DFT results

Mg5NbO6 [C2/m] | PBEsol | volume per atom: 10 Å³/atom
Ta₂ZrWC₂ [P3m1, no. 156] | MACE-MPA-0 (machine-learned potential) | volume per atom: 14 Å³/atom
LuCuSi [P6₃mc, no. 186], under biaxial strain of +3% in the (0001) plane | PBEsol | volume per atom: 17 Å³/atom [experimental value: unstrained LuCuSi (P63/mmc): volume = 17.33 Å³/atom (diffraction)]
CuBTeSe [Cc, no. 9] | PBEsol | directional harmonic mean hole mass ⟨1/mh*⟩⁻¹: 0.223 m_0 | isotropic shear modulus μ (Hill approximation): 47.87 GPa | VRH Young's modulus: 121.7 GPa | ν_VRH: 0.271 | polycrystalline longitudinal sound velocity: 4.959 km/s